| Formula | Symmetry | Functional | Cell volume per atom [Å³ per atom] | lab value |
|---|---|---|---|---|
| LiAlTe2 | I-42d | r2SCAN+rVV10 | 30 | - |
| Mg2TaN3 | Imm2 | PBE | 11 | - |
| CsFeZnAs2 | Pmma | r2SCAN | 25 | - |
| Fe3Cl8 | P2/m | r2SCAN+rVV10 | 23 | - |
| LiSbO3 | Pnna | HSE06 | 11 | volume 10.78 Å³/atom (diffraction) |
| Li3MnCl6 | C2/m | r2SCAN+U | 20 | - |
| Hf2TeO6 | P21 | r2SCAN | 13 | - |
| TiTaAlB6 | P-6m2 | PBE | 9 | - |
| RbCu3As3 | Pm-3n | r2SCAN+rVV10 | 21 | - |
| Li4BN2(N3) | Cmmm | r2SCAN+rVV10 | 12 | - |
| K2AgInBi2 | Ibam | r2SCAN | 34 | - |
| WTeS | R3m | rev-vdW-DF2 | 22 | - |
| TlTeOF5 | Cm | r2SCAN+rVV10 | 16 | - |
| Hf2NiZn | Fm-3m | r2SCAN | 17 | - |
| Sr2YCu3O7 | Pmmm | r2SCAN | 12 | - |
| Cs2KSb | Fm-3m | r2SCAN+rVV10 | 46 | - |
| Cs2PbTa2O7 | Fmm2 | r2SCAN | 16 | - |
| Sc5Ga3 | Cmcm | r2SCAN | 20 | - |
| W2TeSeI2 | Imm2 | r2SCAN | 26 | - |
| TiVN2 | P4/mmm | r2SCAN | 9 | - |
| NiFeF5 | P-1 | r2SCAN | 11 | - |
| HoFeO3 | Pnma | r2SCAN+U | 11 | volume 11.22 Å³/atom (diffraction) |
| Mn3Ni | Fm-3m | r2SCAN | 13 | - |
| LaCoI | P-3m1 | r2SCAN+rVV10 | 29 | - |